Calculated properties

r2SCAN+rVV10 run on ScGe2BiTe5 (R3m), Al replacing Ge (site 1 of 2), 25% Al-doped finished: a-axis lattice constant = 4.162 Å, c = 54.02 Å, average of the 3 shortest interatomic distances from the doping site = 2.734 Å, volume change per atom = -1.332 %
r²SCAN run on Ta3W2Fe (P4/mmm), Cu replacing Fe, 1/4 substitution finished: a-axis lattice constant = 3.203 Å, c = 9.433 Å, average of the 8 shortest interatomic distances from the doping site = 2.726 Å, volume change per atom = 0.315 %
PBEsol run on ZrPd2Cu, thin (100)-oriented layer, film thickness ca. 8 Å, Miller indices {110} referred to the underlying tetragonal lattice finished: a-axis lattice constant = 3.945 Å, lattice constant b = 7.795 Å, average nearest-neighbor distance = 2.720 Å, thickness t measured between outermost atomic centres = 5.917 Å
r²SCAN run on ZrNbSe4, Sb replacing Zr in a sheet, 1/6 substitution finished: a-axis lattice constant = 3.666 Å, lattice constant b = 6.453 Å, thickness t measured between outermost atomic centres = 3.314 Å, average of the 6 shortest interatomic distances from the doping site = 2.746 Å, change in the in-plane area per atom = 2.309 %
r²SCAN run on CoP2O7 (C2), N replacing O (site 1 of 4), 1/21 substitution finished: a-axis lattice constant = 6.381 Å, lattice constant b = 7.614 Å, c = 4.372 Å, average of the 2 shortest interatomic distances from the doping site = 1.640 Å, volume change per atom = -7.948 %
r²SCAN run on Ba2ZnO3 (C2/c), H replacing O (site 1 of 4), 1/12 substitution finished: a-axis lattice constant = 5.742 Å, lattice constant b = 11.51 Å, c = 12.63 Å, average of the 2 shortest interatomic distances from the doping site = 1.812 Å, volume change per atom = -0.208 %
r²SCAN run on ScZrSe3 (P-6c2) finished: a-axis lattice constant = 6.616 Å, c = 6.429 Å, density ρ = 5.085 g cm⁻³, average nearest-neighbor distance = 2.721 Å, avg. distance from Se to its 4 NNs = 2.724 Å
r²SCAN run on corundum-type In2O3 (R-3c), H substituting for O, 1 in 24 finished: a-axis lattice constant = 5.535 Å, c = 14.59 Å, average of the 4 shortest interatomic distances from the doping site = 2.327 Å, volume change per atom = 0.976 %
HSE06 run on FrLiPo (P4/nmm) finished: a-axis lattice constant = 5.212 Å, c = 8.654 Å, density ρ = 6.200 g cm⁻³, average nearest-neighbor distance = 3.299 Å, minimum distance between any two atoms = 2.995 Å
r²SCAN run on Mg4ZrZn5 (P4/mmm) finished: a-axis lattice constant = 3.225 Å, c = 16.75 Å, density ρ = 4.911 g cm⁻³, average nearest-neighbor distance = 2.819 Å, minimum distance between any two atoms = 2.807 Å
r²SCAN run on anti-CdI2-type Ti2O (P-3m1) finished: a-axis lattice constant = 2.952 Å, c = 4.812 Å [experiment: a = 2.96 Å (anti-CdI2 type, 298 K)]
HSE06 run on Na3Ca2TaO6 (Fddd) finished: a-axis lattice constant = 6.586 Å, lattice constant b = 9.493 Å, c = 19.61 Å, density ρ = 4.617 g cm⁻³, average nearest-neighbor distance = 2.154 Å, minimum distance between any two atoms = 2.005 Å [experiment: a = 6.595, b = 9.493, c = 19.64 Å (298 K, diffraction, on the paper's own axes)]
r²SCAN run on NaLiNiO2 (P3m1) finished: a-axis lattice constant = 3.267 Å, c = 5.636 Å, density ρ = 3.846 g cm⁻³, average nearest-neighbor distance = 2.026 Å, avg. distance from Ni to its 4 NNs = 1.964 Å
PBEsol run on Ba2SrIn (P4/mmm), Eu replacing Sr, 1/8 substitution finished: a-axis lattice constant = 4.244 Å, c = 10.18 Å, average of the 12 shortest interatomic distances from the doping site = 4.298 Å, volume change per atom = -0.679 %
r²SCAN run on Mg3Y3Cu2Ga (P-62m), Zn replacing Mg, 1/9 substitution finished: a-axis lattice constant = 7.601 Å, c = 3.862 Å, average of the 12 shortest interatomic distances from the doping site = 3.098 Å, volume change per atom = -1.617 %
HSE06 run on Cd8SeTe7 (R3m) finished: a-axis lattice constant = 4.606 Å, c = 90.19 Å
r²SCAN run on Y5SnS4 (I4/m), Br substituting for S, 1 in 12 finished: a-axis lattice constant = 9.020 Å, c = 5.733 Å, average of the 6 shortest interatomic distances from the doping site = 3.058 Å, volume change per atom = 1.238 %
r²SCAN run on Ga2AlSb3 (Pmm2), Cd replacing Ga (site 2 of 3), 1/8 substitution finished: a-axis lattice constant = 4.374 Å, lattice constant b = 13.02 Å, c = 6.201 Å, average of the 4 shortest interatomic distances from the doping site = 2.764 Å, volume change per atom = 1.346 %
r²SCAN run on Mo2Se3Te, As replacing Se (site 2 of 3) in a sheet, 1/18 substitution finished: a-axis lattice constant = 3.377 Å, lattice constant b = 5.834 Å, thickness t measured between outermost atomic centres = 3.544 Å, average of the 3 shortest interatomic distances from the doping site = 2.560 Å, change in the in-plane area per atom = -0.160 %
r²SCAN run on Ti6O (C2/m), Pb replacing Ti, 1/24 substitution finished: a-axis lattice constant = 5.078 Å, lattice constant b = 8.981 Å, c = 4.762 Å, ⟨dNN⟩ at the dopant site = 2.598 Å, volume change per atom = 1.804 %
r²SCAN run on Ge2Si (P1), P replacing Ge (site 2 of 8), 1/16 substitution finished: a-axis lattice constant = 3.982 Å, lattice constant b = 6.431 Å, c = 10.32 Å, average of the 4 shortest interatomic distances from the doping site = 2.372 Å, volume change per atom = -0.810 %
r²SCAN run on WMoPt2 (P4/mmm) finished: a-axis lattice constant = 3.837 Å, c = 4.133 Å
r²SCAN run on Ta3Co (Pm-3n), Au replacing Co, 1/8 substitution finished: a-axis lattice constant = 5.072 Å, average of the 12 shortest interatomic distances from the doping site = 2.897 Å, volume change per atom = 1.302 %
r²SCAN run on Ba3Hf2O7 (I4/mmm), Sr replacing Ba (9-fold site), 1/6 substitution finished: a-axis lattice constant = 4.152 Å, c = 21.60 Å, average of the 9 shortest interatomic distances from the doping site = 2.829 Å, volume change per atom = -1.232 %
r²SCAN run on Ba2Ag4Zn3Ga (C222), Pt replacing Ag (site 1 of 3), 1/12 substitution finished: a-axis lattice constant = 6.568 Å, lattice constant b = 6.805 Å, c = 10.33 Å, average of the 4 shortest interatomic distances from the doping site = 2.563 Å, volume change per atom = -0.866 %
PBEsol run on Sc3TaCo4 (P4/mmm) finished: a-axis lattice constant = 3.066 Å, c = 12.38 Å
r²SCAN run on BaAuSn3 (I4mm), Pd replacing Au, 1/5 substitution finished: a-axis lattice constant = 5.021 Å, c = 11.24 Å, average of the 5 shortest interatomic distances from the doping site = 2.694 Å, volume change per atom = -1.044 %
r²SCAN run on TiMo2 (I4/mmm), Zr replacing Ti, 1/9 substitution finished: a-axis lattice constant = 3.146 Å, c = 9.640 Å, average of the 8 shortest interatomic distances from the doping site = 2.818 Å, volume change per atom = 1.371 %
r²SCAN run on NbMnPt14 (P4/mmm) finished: a-axis lattice constant = 5.573 Å, c = 7.886 Å
r2SCAN+D3(BJ) run on PdNb2S6 (C2/m), P replacing S (site 1 of 3), 1/18 substitution finished: a-axis lattice constant = 11.82 Å, lattice constant b = 3.253 Å, c = 9.966 Å, average of the 3 shortest interatomic distances from the doping site = 2.490 Å, volume change per atom = -0.385 %
r²SCAN run on MnB (Cmcm), Cr substituting for Mn, 1 in 12 finished: a-axis lattice constant = 2.970 Å, lattice constant b = 7.660 Å, c = 2.944 Å, average of the 7 shortest interatomic distances from the doping site = 2.174 Å, volume change per atom = 0.400 %
r²SCAN run on NbW2AlN4 (P3m1) finished: a-axis lattice constant = 3.017 Å, c = 11.90 Å, density ρ = 9.618 g cm⁻³, average nearest-neighbor distance = 1.926 Å, minimum distance between any two atoms = 1.834 Å